Computed values

formula; symmetry; system; method; remark; result; measured
ordered Ga0.5Al0.5N; R3m, #160; (11-20) facet, slab thickness = 4.7 Å; DFT-LDA; -; electron affinity 4.24 eV; -
hcp palladium; -; (10-10) facet, slab thickness = 11.8 Å; PET-OMat-S (machine-learned potential); -; surface formation energy 1.28 J m-2; Pd (fcc, Fm-3m): mean surface energy 2.1 J/m²
2H delafossite copper aluminum oxide; -; (11-20) facet, slab thickness = 7.1 Å; DFT-LDA; doubtful: it includes the strain energy of another functional's geometry; surface formation energy 1.68 J m-2; -
L12 TaCo3; Pm-3m, #221; -; MACE-MPA-0 (machine-learned potential); -; atomic volume 12.2 A^3/atom; volume 12.36 Å³/atom (diffraction)
ordered In0.8Ga0.2As; Cm, #8; Ge dopant on an As site (Ge_As) (site 1 of 5), 1-in-15 replacement; PET-OMAD-S (machine-learned potential); -; substitutional energy 1.11 eV; -
PdNiGeSi; Pmn21; -; PET-OMat-S (machine-learned potential); -; lowest zone-centre optic mode frequency (negative when imaginary) 94.42 cm-1; -
Co3InSnS2; R-3m; Sb substituting for Sn, 1 in 4; PW91; doubtful: it includes the strain energy of another functional's geometry; substitutional energy 0.40 eV; -
1T-PtSSe; -; 2D sheet, number of layers: 2; PBE+D3(BJ); -; calculated band gap 0.32 eV; -
B1 yttrium bismuthide; -; (001) facet, slab thickness = 15.8 Å; r2SCAN+rVV10; -; work function φ 4.04 eV; -
PtPdSe4; P21/c; (010) surface, 5.8 Å film; GGA-PBEsol; -; surface formation energy 0.82 J m-2; -
ordered HfTe1.5S1.5; Pm, #6; -; PBE+D3(BJ); -; enthalpy of formation -0.89 eV atom⁻¹; -
MoN (molybdenum mononitride); P63/mmc, #194; (11-20) facet, slab thickness = 5.6 Å; r²SCAN; -; DOS near E_F (about ±0.2 eV) 0.497 states/eV per atom; -
LaAlGe (lanthanum aluminum germanide); I41md, #109; (110) facet, slab thickness = 7.6 Å; GGA-PBE; doubtful: it includes the strain energy of another functional's geometry; surface formation energy 0.96 J m-2; -
Cu15Al4; P4/mmm, #123; Li dopant on a Cu site (Li_Cu) (site 5 of 6), 6.67% Li-doped; r2SCAN+rVV10; -; DOS near E_F (about ±0.4 eV) 0.293 states/eV per atom; -
WTe2CrO12; Pmm2, #25; -; GGA-PBE; doubtful; "crystal density 5.204 g/cc; average nearest-neighbor distance 1.830 angstrom; a 5.309 angstrom; cell length b 10.59 angstrom; c-axis lattice parameter 3.877 angstrom; mean separation ⟨d⟩ between tungsten and its 5 closest neighbors 1.880 angstrom"; -
WIrO4; Cmmm, #65; (010) facet, slab thickness = 13.4 Å; GGA-PBEsol; -; DOS near E_F (about ±0.2 eV) 0.354 states/eV per atom; -